Simulation summary

At the r²SCAN+rVV10 level, Y2PbTe (#141) shows a phonon MFP at 50% of cumulative κL at 300 K from the Boltzmann transport equation with r2SCAN of 51.3 nm and a relative weight of four-phonon processes in the scattering of heat-conducting phonons at 300 K (r2SCAN Boltzmann transport) of 10.7 %.
At the DFT (PBEsol) level, Ag2ZnSiTe4 (I-42m) (temperature: 300) shows a 4ph share of the total scattering rate of heat-carrying phonons in a PBEsol phonon BTE calculation at 300 K of 22.4 % and a phonon mean free path at 50% cumulative lattice thermal conductivity at 300 K (BTE, PBEsol) of 34.8 nm.
According to DFT (r2SCAN), the (010) face of Y3Ni2Ge3 (#63) (no spin) has an E_surf of 1.00 J/m^2.
At the DFT (r2SCAN) level, cubic Laves phase ScFe2 shows a largest atomic magnetic moment of 2.46 μ_B, a spontaneous magnetization of 0.89 T, a magnitude of the spin polarization at the Fermi level of 31 % and an E(lowest non-FM order) − E(FM) of 151 meV per magnetic atom. In the lab, ScFe2 (P63/mmc) shows a net moment of 0.967 μB/atom (at 4.2 K, by magnetometry).
At the r²SCAN+U level, Cu2NiSiO5 (#15) (temperature: 300, grain: 20) shows a Γ_4ph/Γ_total of heat-carrying phonons at 300 K (r2SCAN+U, BTE) of 7.4 % and a thermal-conductivity-weighted median phonon mean free path Λ50 at 300 K (Boltzmann transport, r2SCAN with Hubbard U) of 12.9 nm.
According to DFT (r2SCAN), Nd3ScO6 (#148) has a formation energy of -3.68 eV/atom.
According to DFT (r2SCAN), Ti2Al3 (#83) has a root-mean-square Fermi speed ⟨v_F²⟩^(1/2) of 3.32 10⁵ m/s, a plasma frequency along the a axis of 3.42 eV, a ħω_p,b of 3.42 eV and a plasma frequency for light polarized along c of 3.06 eV.
At the the Boltzmann equation for a metal (r²SCAN, scaled by Ziman's formula, with PBEsol's spin-orbit correction) level, Th3C2Cl (#194) shows a phonon-limited resistivity at 77 K from the Ziman formula (r2SCAN, including any spin-orbit correction) of 16.24 μΩ cm.
At the DFT (r2SCAN) level, digallium tritelluride (#9) shows a maximum thickness-mode coupling k_t² for longitudinal bulk acoustic waves of 0.4 %, a highest longitudinal piezoelectric charge constant of 3.1 pC/N, an e33,max of 0.15 C m⁻², a highest e31,f of a substrate-clamped film of 0.14 C m⁻², a g33,max of 29.3 mV m/N and a highest thin-film figure of merit for energy harvesting (e31,f²/ε) of 0.2 GPa.
According to r²SCAN+rVV10, CaBi3O6 (#148) has a reflectance difference between polarizations at 633 nm of 5 points.
At the DFT (r2SCAN) level, Sc2ZrN2 (#71) shows a ρ(300 K) for 8 nm × 8 nm wire (r2SCAN, SOC-corrected where applicable) of 28.5 μΩ cm, a Drude relaxation time at 300 K (r2SCAN, with any spin-orbit correction) of 10.6 fs, a Ziman resistivity ρe-ph at T = 77 K of 2.05 μΩ cm, a ħω_p (r2SCAN, incl. any SOC correction) of 4.09 eV, a r2SCAN phonon-limited temperature coefficient of resistivity α at 300 K with any correction for spin-orbit coupling of 0.447 % per K and a resistivity anisotropy ρ_max/ρ_min (r2SCAN, with any spin-orbit correction) of 3.77.
According to DD-r²SCANH with spin-orbit coupling, La2GaN3 (C2/c) has a calculated bandgap of 2.84 eV.
According to r²SCAN+U, CrZrO4 (#141) has a mass density of 5.82 g/cm3 and an energy above the convex hull of competing phases of 263 meV atom⁻¹.
According to DFT (r2SCAN), BaGa(BO3)F2 (#176) has a mass density of 5.08 g/cm3, an energy above the convex hull of competing phases of -17 meV atom⁻¹ and a cohesive energy of 5.72 eV/atom.
According to r²SCAN+U, TiV3O9 (#9) has a formation energy of -2.53 eV/atom.
According to rev-vdW-DF2, beta-tellurium trioxide has a formation energy of -0.90 eV/atom. Measurements on it find a formation enthalpy of -348 kJ/mol (298 K).
At the Boltzmann equation in PET-OMat, on a structure that the potential relaxed and DFT didn't level, Mg3WO6 (#148) (temperature: 300) shows a mean phonon thermal conductivity κph at 300 K from the Peierls-Boltzmann equation with a learned interatomic potential of 3.29 W/m-K, a maximum directional lattice thermal conductivity κ_lat at T = 300 K (BTE with MLIP force constants) of 3.34 W/m-K, a κL along the lowest-κ direction at 300 K (MLIP, BTE) of 3.19 W/m-K, a max/min LTC anisotropy at 300 K (MLIP-BTE) of 1.05, a κL,avg (300 K, isotopically pure, BTE, MLIP) of 3.30 W/m-K and an average phonon broadening relative to mode frequency at 300 K from the BTE with a machine-learning force field of 3.72 %.
According to hybrid DFT (HSE06), ZnGa2TeSe3 (P2/m) has a calculated bandgap of 1.32 eV.
At the hybrid DFT (HSE06) level, kesterite CZGS shows a volume of 18.9 A^3/atom.
According to DFT (r2SCAN), the (10-12) surface of WB4 (P63/mmc) has an E_surf of 3.40 J/m^2.
According to DFT (r2SCAN), ScZnGe (P63/mmc) has a bulk resistivity at room temperature of 31.9 μΩ cm.
According to r²SCAN+rVV10, the (211) face of antifluorite potassium monoxide has an E_surf of 0.50 J/m^2.
According to phonons at Γ and the response to a field (r²SCAN), Li2MgGeO4 (Pmn21) has a static dielectric constant used in AMSET of 5.9 and an effective energy of the polar optical phonons of 85 meV.
At the hybrid DFT (HSE06) level, InAl2N3 (#36) shows a formation energy of -0.97 eV/atom.
According to DFT (r2SCAN), Ti2WTc (Fm-3m) has a volume of 15.3 A^3/atom.
At the hybrid DFT (HSE06) level, BaCoTeO6 (#149) shows a calculated bandgap of 3.07 eV.
According to DFT (r2SCAN), the (131) face of Ti5Os (#65) has an E_surf of 2.21 J/m^2.
According to Meep, on r²SCAN, LaScPt (#129) has a dense L/S contrast of the mask of 93.0 % and a mask ΔBF between two pitches of 12.0 nm.
At the r²SCAN+rVV10 level, Ca3Ge2P4 (#14) shows a frequency of the softest optical mode at the Brillouin-zone center of 56 cm^-1, an ω_max(Γ) with LO–TO splitting of 399 cm^-1 and a max. principal static dielectric constant εs of 16.3.
At the DFT (r2SCAN) level, the (111) face of Pd7Au (#225) shows an E_surf of 1.47 J/m^2.
At the hybrid DFT (HSE06) level, Sr4Bi2O (#107) shows a calculated bandgap of 1.44 eV.
At the r²SCAN with the gap of HSE06, with independent particles level, alpha-strontium orthophosphate shows a film extinction coefficient at 365 nm of 0.00 and a Re(ñ) of the film at 365 nm of 1.75.